When Ba3ZrPb2O9 (space group P-3m1) is calculated with MACE-MPA-0 (machine-learned potential), the E_form is -2.4 eV per atom. As measured, BN (P63/mmc) has a volume of 9.04 Å³/atom (diffraction). We ran r2SCAN+rVV10 on hexagonal boron nitride and found that its average volume per atom is 9 A^3/atom. When AsAl3N4 (space group P-43m) is calculated with LAK, the density of states within about 0.2 eV of the Fermi energy is 0.098 states/eV per atom. We ran PBEsol on PtPdGeSi (space group Pm) (-3% uniaxial strain along [100]) and found that its lattice parameter along the a axis is 5.506 angstrom, its unit-cell parameter b is 3.621 angstrom, its c-axis lattice parameter is 6.113 angstrom, its ρ_calc is 10.96 g/cm^3, its average nearest-neighbor distance is 2.443 angstrom and its min. Si–1NN distance is 2.395 angstrom. We ran GFN1-xTB (tight binding) on In3GaP4 (space group R3m) and found that its average volume per atom is 25 A^3/atom. We ran optB88-vdW on MoPt (space group P-3m1) and found that its density of states within about 0.2 eV of the Fermi energy is 1.072 states/eV per atom. We ran PBEsol on Sr2FeTaO6 (space group P4/mmm) (+6.75% shear strain between [100] and [001]) and found that its average nearest-neighbor distance is 2.082 angstrom, its min. Ta–1NN distance is 1.959 angstrom and its longest center-to-vertex distance in the Ta coordination polyhedron is 1.963 angstrom. We ran PET-MAD-S 1.6 (machine-learned potential) on InGa4P2Sb3 (space group R3m) and found that its average volume per atom is 26 A^3/atom. We ran PBE+U on LiMg3Gd4Cd4 (space group Amm2) and found that its lattice parameter along the a axis is 9.637 angstrom, its unit-cell parameter b is 6.061 angstrom and its c-axis lattice parameter is 10.27 angstrom. When HZO (HfZrO4) (space group Pc) (+1% biaxial strain in the (010) plane) is calculated with r²SCAN, the longest center-to-vertex distance in the Zr coordination polyhedron is 2.287 angstrom and the (010) out-of-plane strain is -0.880 %. When 2H-copper aluminum oxide (+1% biaxial strain in the (0001) plane) is calculated with HSE06, the calculated E_gap is 3.5 eV. We ran PET-OMat-S+D3(BJ) (machine-learned potential) on In3GaSe4 (space group P3m1) and found that its elastic stiffness constant C44 is 6.58 GPa and its Poisson's ratio (Voigt–Reuss–Hill average) is 0.297. When NiZrO3 (space group R-3) is calculated with PBE+U, the magnetization M is 0.0 Bohr magnetons per atom. As measured, GeO2 (P42/mnm) has an electronic permittivity of 4.1 (in the basal plane) and a refractive index of 2.05 (tetragonal, rutile). When argutite (germanium dioxide) (started as Pnnm) is calculated with PBE, the average high-frequency dielectric constant is 4.361 and the directionally averaged long-wavelength refractive index is 2.088. We ran HSE06@PBE on Y3Si6N11 (space group P4bm) (+2% uniaxial strain along [001]) and found that its calculated Eg^dir is 4.376 eV. We ran r²SCAN on KCuVN2 (space group P-4m2) (-1.5% biaxial strain in the (001) plane) and found that its density of states within about 0.2 eV of the Fermi energy is 0.243 states/eV per atom. We ran optB88-vdW on WReTe4 (space group P-6m2) and found that its E_form is 0.1 eV per atom. We ran LDA on Li2AsCl (space group P-6m2) (at 8 GPa) and found that its density of states within about 0.2 eV of the Fermi energy is 0.117 states/eV per atom. We ran PBEsol on Fe2PtPd (space group Pmmm) and found that its density of states within about 0.2 eV of the Fermi energy is 0.646 states/eV per atom, its mean magnitude of the group velocity on the Fermi surface is 4.463 10⁵ m/s, its spin polarization near EF is -46.56 % and its highest spin moment of any atom is 2.941 Bohr magnetons. When W5Mo2 (space group Fmmm) is calculated with r²SCAN, the density of states within about 0.2 eV of the Fermi energy is 0.469 states/eV per atom. We ran TPSS on CuPF4 (space group R-3m) and found that its conduction-band effective mass is 1.22 m0. We ran optB88-vdW on YNbAs2Cl2 (space group P-6m2) and found that its average volume per atom is 23 A^3/atom. We ran MACE-MPA-0 (machine-learned potential) on Mg2HgS2Se (space group P3m1) and found that its Hill shear modulus is 14.45 GPa, its E_VRH is 39.50 GPa, its elastic stiffness constant C11 is 75.10 GPa, its elastic stiffness constant C12 is 38.58 GPa, its elastic stiffness constant C13 is 34.84 GPa and its elastic stiffness constant C33 is 78.14 GPa. When Lu12Fe3In2 (space group I4/mmm) is calculated with PBE, the average volume per atom is 25 A^3/atom.